r²SCAN+D3 run on skutterudite rhodium triarsenide finished: c33 = 258 GPa, c44 = 81.5 GPa, c66 = 81.5 GPa
RPBE run on scheelite hafnium germanate finished: c33 = 258 GPa, c44 = 60.1 GPa, c66 = 94.9 GPa
AM05 run on niobium tin carbide MAX phase finished: c33 = 278 GPa, c44 = 110 GPa, c66 = 88.0 GPa
r²SCANh run on CuAs2O4 (P42/mbc) finished: c33 = 176 GPa, c44 = 19.2 GPa, c66 = 26.2 GPa
r²SCAN0 run on cubic BZO finished: c33 = 338 GPa, c44 = 97.8 GPa, c66 = 97.8 GPa
RPBE run on half-Heusler titanium nickel tin finished: c33 = 206 GPa, c44 = 62.9 GPa, c66 = 62.9 GPa
HSE06 run on neodymium orthophosphate (P21/c) finished: c33 = 181 GPa, c44 = 56.7 GPa, c66 = 54.2 GPa
AM05 run on rock-salt strontia (Fm-3m) finished: c33 = 173 GPa, c44 = 55.0 GPa, c66 = 55.0 GPa [experiment: C44 59 GPa (cubic, single crystal, 300 K)]
optB88-vdW run on CaFeSi2O6 (C2/c) finished: c33 = 244 GPa, c44 = 52.3 GPa, c66 = 67.0 GPa
revPBE run on eta-TiNi3 finished: c33 = 343 GPa, c44 = 81.0 GPa, c66 = 97.7 GPa
PBE run on ammonium chloride (P-43m) finished: c33 = 42.8 GPa, c44 = 9.2 GPa, c66 = 9.2 GPa
r²SCAN0 run on rhombohedral LAO finished: c33 = 430 GPa, c44 = 134 GPa, c66 = 115 GPa [experiment: C33 411 GPa (Brillouin scattering and ultrasound), C44 121 GPa (Brillouin scattering and ultrasound), C66 93 GPa (Brillouin scattering and ultrasound)]
LAK run on akimotoite (magnesium metasilicate) finished: c33 = 387 GPa, c44 = 109 GPa, c66 = 161 GPa [experiment: C33 382 GPa (ilmenite, single crystal), C44 106 GPa (ilmenite structure, 298 K), C66 152 GPa (ilmenite, single crystal)]
vdW-DF-cx run on scheelite gadolinium lithium fluoride finished: c33 = 151 GPa, c44 = 35.8 GPa, c66 = 21.2 GPa
r²SCAN0 run on LiF (Fm-3m) finished: c33 = 147 GPa, c44 = 70.9 GPa, c66 = 70.9 GPa [experiment: C44 63.64 GPa (NaCl type, single crystal, 298 K, adiabatic)]
AM05 run on filled skutterudite CeOs4P12 finished: c33 = 368 GPa, c44 = 122 GPa, c66 = 122 GPa
vdW-DF-cx run on gamma-titanium aluminide finished: c33 = 176 GPa, c44 = 118 GPa, c66 = 40.8 GPa
r²SCAN0 run on perovskite KTO finished: c33 = 496 GPa, c44 = 116 GPa, c66 = 116 GPa [experiment: C44 107.1 GPa]
r2SCAN run on cubic strontium chloride finished: c33 = 74.0 GPa, c44 = 9.9 GPa, c66 = 9.9 GPa [experiment: C44 9.72 GPa (195 K, ultrasonic pulse echo)]
optB88-vdW run on trichromium silicide (Pm-3n) finished: c33 = 472 GPa, c44 = 134 GPa, c66 = 134 GPa [experiment: C44 129 GPa]
r2SCAN run on lead bromofluoride (P4/nmm) finished: c33 = 32.9 GPa, c44 = 19.8 GPa, c66 = 29.2 GPa
AM05 run on zinc(II) oxide finished: c33 = 212 GPa, c44 = 37.8 GPa, c66 = 41.6 GPa [experiment: C33 210 GPa (wurtzite, single crystal), C44 42.47 GPa (hexagonal, single crystal, 298 K), C66 44.3 GPa (hexagonal, class 6mm)]
PBE+U run on rutile-type manganese difluoride finished: c33 = 149 GPa, c44 = 27.0 GPa, c66 = 62.5 GPa [experiment: C33 165.3 GPa (295 K, average of earlier room-temperature measurements), C44 30 GPa (rutile, single crystal, ultrasonic light diffraction), C66 67.7 GPa (rutile, single crystal, ultrasonic light diffraction)]
vdW-DF-cx run on chalcopyrite silver thiogallate (I-42d) finished: c33 = 78.7 GPa, c44 = 16.4 GPa, c66 = 31.6 GPa [experiment: C33 75.8 GPa (chalcopyrite, Brillouin scattering), C44 24.1 GPa (chalcopyrite, Brillouin scattering), C66 30.8 GPa (chalcopyrite, Brillouin scattering)]